Simulation summary

DFT-PBEsol predicts that the (110) surface of TaVC2 (space group P4/mmm, tetragonal) (t_film = 4.3 Å) has a work function of 3.63 eV. PBE0 predicts that Al_Si in titanium orthosilicate (space group P-6m2, hexagonal) (1-in-6 replacement) (remark: doubtful) has a net spin moment of the cell of 1 μB. Experimentally, bulk YTaO4 (C2/c) has a band gap of 5.0 eV (transmittance). revPBE gives the (100) surface of yttrium tantalate (space group I-4m2, tetragonal) (t_film = 8.0 Å) a computed smallest direct gap of 3.920 eV. DFT-PBE gives the (11-20) surface of EuSnN2 (space group P3m1) (3.8 Å film) a mean distance to the nearest neighbour of 2.101 Å, a distance between the film's outermost nuclei of 1.677 Å and a shortest distance between two atoms of 2.011 Å. DFT-r2SCAN predicts that sulvanite-type Cu3TaS4 (space group P-43m) has a formation energy of -0.73 eV/atom. Measurements on GeSe (Pnma) find a band gap of 1.26 eV (nanostructure, 4 layers, diffuse reflectance). HSE06@PBE predicts that a two-dimensional structure of alpha-germanium selenide (3 monolayers) has a computed band gap of 1.39 eV. revPBE+D3(BJ) predicts that InGaAl4N6 (space group Cm, monoclinic) (remark: doubtful: it includes the strain energy of another functional's geometry) has a formation energy of -0.94 eV/atom. DFT (LDA) gives a two-dimensional structure of Pt3Se4S2 (space group R3, rhombohedral) (1-layer-thick film) a computed smallest direct gap of 1.607 eV.